DFT results

LDA predicts that the sodium niobium sulfide NaNbS3 (R3m, No. 160) has a theoretical bandgap of 0.4 eV.
HSE06@PBE predicts that a sheet of 2H-WS2 (P63/mmc) (5 layers) has a theoretical bandgap of 1.6 eV. In experiments on WS2 (pentalayer, P63/mmc), the optical gap is 1.42 eV (few layers, 5 layers, photoluminescence).
HSE06@PBE gives the (111) facet of Cs2SnI6 (dicesium tin hexaiodide) (Fm-3m, No. 225) (t_film = 7.0 Å) a theoretical bandgap of 1.5 eV.
HSE06@PBE predicts that the (11-20) facet of gallium aluminum phosphide GaAl2P3 (P3m1, No. 156) (t_film = 9.7 Å) has a theoretical bandgap of 1.7 eV.
r²SCAN+D3(BJ)-ATM gives a (001)-oriented GeSiN2O surface (P2_1, No. 4) (t_film = 14.4 Å) a theoretical bandgap of 3.3 eV.
revPBE+D3(BJ) predicts that Ga2AlAs3 (Pm) has a theoretical bandgap of 1.0 eV.
HSE06@PBE gives a two-dimensional crystal of ordered GeS0.5Se0.5 (Pmc2_1, No. 26) (1 monolayer) a theoretical bandgap of 1.7 eV. Measurements on bulk GeS0.5Se0.5 (alloy, Pnma) find a band gap of 1.28 eV (optical absorption).
r²SCAN+rVV10 predicts that diamond cubic Si (Fd-3m) has a theoretical bandgap of 0.8 eV. In the lab, Si (Fd-3m) shows a band gap of 1.1 eV (diamond structure, 0 K).